Simulation summary

compound  space group  case  theory  result  experiment
ordered Mg₀.₂₅Cd₀.₂₅Zn₀.₅S  Pm  (001) plane strained biaxially by +3%  DFT-PBE  lattice constant a 5.781 Å; lattice constant b 4.087 Å; lattice constant c 7.815 Å; density 3.559 g/cm³; mean distance to the nearest neighbour 2.411 Å; shortest distance from Cd to its first shell of neighbours 2.571 Å  -
ordered In₀.₃₇₅Al₀.₆₂₅N  P3m1  +3% axial strain in the [0001] direction  DFT-PBEsol  lattice constant a 3.237 Å; lattice constant c 21.97 Å; density 4.924 g/cm³; mean distance to the nearest neighbour 1.960 Å; shortest distance from In to its first shell of neighbours 2.091 Å; longest distance from In to its first shell of neighbours 2.222 Å  -
LaIrGe₃  I4mm  (001) plane strained biaxially by +1%  DFT (r2SCAN)  lattice constant a 4.493 Å; lattice constant c 10.01 Å; density 9.026 g/cm³; mean distance to the nearest neighbour 2.605 Å; shortest distance from La to its first shell of neighbours 3.271 Å; longest distance from La to its first shell of neighbours 3.558 Å  unstrained LaIrGe3 (I4mm): a = 4.434 Å (single crystal, 300 K, single-crystal X-ray diffraction)
Ti₇Nb₂  P6̄m2  -1.6% axial strain in the [0001] direction  DFT-PBE  lattice constant a 4.654 Å; lattice constant c 8.266 Å; density 5.579 g/cm³; mean distance to the nearest neighbour 2.707 Å; shortest distance from Ti to its first shell of neighbours 2.687 Å; longest distance from Ti to its first shell of neighbours 3.024 Å  -
LiFePO₄ (lithium iron phosphate)  Pnma  (001) plane strained biaxially by -0.5%  DFT-PBEsol  lattice constant a 10.18 Å; lattice constant b 5.935 Å; lattice constant c 4.695 Å; density 3.694 g/cm³; mean distance to the nearest neighbour 1.693 Å; shortest distance from Li to its first shell of neighbours 2.071 Å  LiFePO4 (olivine, Pnma): a = 10.33, b = 6.006, c = 4.69 Å (single crystal, 300 K, Pnma setting, powder XRD, on the paper's own axes); unstrained LiFePO4 (triphylite, Pnma): density 3.58 g/cm³
ordered GaTe₀.₅Se₀.₂₅S₀.₂₅  P3m1  (0001) plane strained biaxially by -1.2%  PBE+D3(BJ)  lattice constant a 3.855 Å; lattice constant c 16.20 Å; density 5.139 g/cm³; mean distance to the nearest neighbour 2.485 Å; shortest distance from S to its first shell of neighbours 2.423 Å; longest distance from S to its first shell of neighbours 2.423 Å  -
KAu₅  P6/mmm  -  DFT (r2SCAN)  lattice constant a 5.739 Å; density 13.22 g/cm³; mean distance to the nearest neighbour 2.883 Å  a = 5.663, c = 4.483 Å (diffraction)
HfZrPdPtSi₂  Pmc2₁  (010) plane strained biaxially by +1.6%  DFT-PBEsol  lattice constant a 3.928 Å; lattice constant b 7.451 Å; lattice constant c 6.656 Å; density 10.70 g/cm³; mean distance to the nearest neighbour 2.565 Å; shortest distance from Pd to its first shell of neighbours 2.466 Å  -
B₂NP  R3m  -  DFT-PBE  lattice constant a 2.914 Å; lattice constant c 14.47 Å; density 3.118 g/cm³; mean distance to the nearest neighbour 1.694 Å; shortest distance from P to its first shell of neighbours 1.854 Å; longest distance from P to its first shell of neighbours 1.965 Å  -
Hf2ZrTiO8  Pm  -3.6% uniaxial strain along [001]  DFT-PBEsol  lattice constant a 5.802 Å; lattice constant b 3.417 Å; lattice constant c 7.019 Å; density 7.907 g/cm³; mean distance to the nearest neighbour 2.008 Å; shortest distance from Zr to its first shell of neighbours 2.009 Å  -
Mg₃PAs  Cmme  (100) plane strained biaxially by -3%  DFT-PBE  lattice constant a 8.682 Å; lattice constant b 8.505 Å; lattice constant c 5.932 Å; density 2.712 g/cm³; mean distance to the nearest neighbour 2.588 Å; shortest distance from As to its first shell of neighbours 2.608 Å  -
Ba₂VGe₂O₈  P4bm  -  PBE+U  lattice constant a 8.809 Å; lattice constant c 5.473 Å  -